Computed values

PET-OMAD-S (machine-learned potential) predicts that cadmium zinc titanium selenide (CdZnTiSe4) (I-4, no. 82) (+3% biaxial strain in the (001) plane, other dimensions held) has a strain-induced change in total energy of 9.803 meV/atom and a mean biaxial stress (tension positive) of 1.929 GPa.

PBE+D2 gives ordered AlAs0.75P0.25 (P-43m, no. 215) an effective mass of electrons of 0.30 m_0.

PET-OMat-S (machine-learned potential) predicts that VGeO4 (Cmmm, no. 65) has a volume of 10.0 Å³ per atom.

GGA-PBEsol predicts that 2H-barium manganese trioxide (P63/mmc, no. 194) (+1.5% biaxial strain in the (0001) plane, other dimensions held) has a magnetic moment of 0.60 μB/atom.

PET-MAD-S 1.6 (machine-learned potential) predicts that NaIn5S8 (F-43m) has a volume of 23.5 Å³ per atom.

optB88-vdW gives ZrHf2Se5Te (Cm, no. 8) (-1.5% biaxial strain in the (100) plane) a strain-induced change in total energy of 2.858 meV/atom and a mean biaxial stress (tension positive) of -1.061 GPa.

GGA-PBE gives ordered Na0.5Li0.5Ta0.5Nb0.5O3 (C2, no. 5) (-2% biaxial strain in the (100) plane) (remark: doubtful) a reciprocal of the direction-averaged inverse hole effective mass of 1.924 m_0.

GGA-PBE gives InAlAsSb (Pmm2) a frequency of the lowest Γ-point optical mode (negative values denote imaginary frequencies) of 58.61 cm-1.

GGA-PBEsol predicts that ordered Mg0.5Zn0.5HF (Cmmm, no. 65) has a reciprocal of the direction-averaged inverse hole effective mass of 0.720 m_0.

rev-vdW-DF2 predicts that SnGe6C (P3m1, no. 156) (+3% uniaxial strain along [0001], other dimensions held) has a calculated energy gap of 0.00 eV.

GGA-PBEsol predicts that InAgSTe (I212121, no. 24) (-0.75% uniaxial strain along [010]) has a lattice constant a of 6.037 Å, a unit-cell edge length b of 6.145 Å, a lattice parameter c of 12.08 Å, a crystal density of 5.666 g/cc, an avg. NN distance rNN of 2.579 Å and a smallest first-neighbour distance of silver of 2.516 Å.

rev-vdW-DF2 gives WHf2MoS5Se3 (Pm) a DOS near EF (about ±0.4 eV) of 0.540 states/eV per atom.

DFT-LDA predicts that strontium manganese platinum oxide (Sr2MnPtO6) (P4/mmm, no. 123) has a DOS near EF (about ±0.2 eV) of 0.610 states/eV per atom and a spin polarization near EF of 24.84 %.

GGA-PBEsol gives zirconium(IV) oxide (P42/nmc, no. 137) (+2.4% uniaxial strain along [001], other dimensions held) (remark: without LO-TO splitting) a highest phonon wavenumber at q = 0 (without LO–TO splitting) of 635 cm-1. Measurements on unstrained ZrO2 (tetragonal, P42/nmc) find a highest zone-centre phonon of 648 cm⁻¹ (powder, Raman spectroscopy).

r²SCAN+D3(BJ) gives SnHfSe2Te2 (Pm, no. 6) (+2.4% biaxial strain in the (100) plane, other dimensions held) a strain-induced change in total energy of 11.32 meV/atom and a mean biaxial stress (tension positive) of 2.428 GPa.

r²SCAN+rVV10 predicts that α-yttrium (+0.75% uniaxial strain along [11-20]) has a DOS near EF (about ±0.2 eV) of 1.846 states/eV per atom, a mean carrier speed at the Fermi energy of 2.827 10⁵ m/s, a strain-induced change in total energy of 0.354 meV/atom and a uniaxial tensile stress (negative in compression) of 0.424 GPa.